DFT results

Compound & Symmetry & System & Method & Remark & Result & observed \\
\hline
ZnHgSeTe & P3m1 & - & DFT-LDA & doubtful: it includes the strain energy of another functional's geometry & ΔHf -0.29 eV per atom & - \\
InGa₄AlSb₆ & Cm & - & PET-OMat-S (machine-learned potential) & - & ΔHf -0.13 eV per atom & - \\
TaSiC₂ & P6₃mc & - & optB88-vdW & doubtful: it includes the strain energy of another functional's geometry & ΔHf -0.02 eV per atom & - \\
RuMoSi₄ & P4/mmm & - & DFT (PBEsol) & - & calculated VBM–CBM gap 0.00 eV & - \\
Ga₄Se₃S & P3m1 & - & PBE+D3(BJ) & without LO-TO splitting & highest optical phonon frequency at Γ 324 1/cm & Ga4Se3S (alloy, P-6m2): highest zone-centre phonon = 324.9 cm⁻¹ (300 K, Raman scattering) \\
GeFe2O4 & Fd-3m & at 3 GPa & DFT (PBE) & - & net magnetic moment μ 1.14 μ_B/atom & - \\
TiSi₃O₈ & P3m1 & - & DFT (PBEsol) & - & ΔHf -2.90 eV per atom & - \\
WMoS₂Se₂ & P6̄m2 & +1.5% [11̄00] uniaxial strain, lateral dimensions fixed & GFN1-xTB (tight binding) & - & hole effective mass mh* harmonically averaged over directions 1.027 m_e; strain energy 2.043 meV atom⁻¹; uniaxial tensile stress (negative in compression) 2.355 GPa & - \\
Ti₅C₂N₃ & R3̄m & +2% biaxial strain parallel to (0001), zero out-of-plane strain & DFT (PBE) & - & density of electronic states g(E) within roughly 0.2 eV on either side of the Fermi level 0.307 states/eV per atom & - \\
LaVAs₂Cl₂ & Pm & - & PBE+D3(BJ) & - & density ρ 4.691 g/cm^3; ⟨dNN⟩ 2.505 angstrom; length of lattice vector a 5.645 angstrom; cell parameter along the b axis 3.754 angstrom; cell parameter along the c axis 6.879 angstrom; β angle of the conventional unit cell 94.61 degrees & - \\
MoSiC₂ & R3m & - & DFT (PBE) & - & length of lattice vector a 3.112 angstrom; cell parameter along the c axis 16.76 angstrom; density ρ 5.249 g/cm^3; ⟨dNN⟩ 1.936 angstrom & - \\
hexagonal perovskite rubidium nickel chloride & - & -2.25% biaxial strain parallel to (0001) & DFT (PBE) & - & lowest zone-centre optic mode frequency (negative when imaginary) 35.58 1/cm & - \\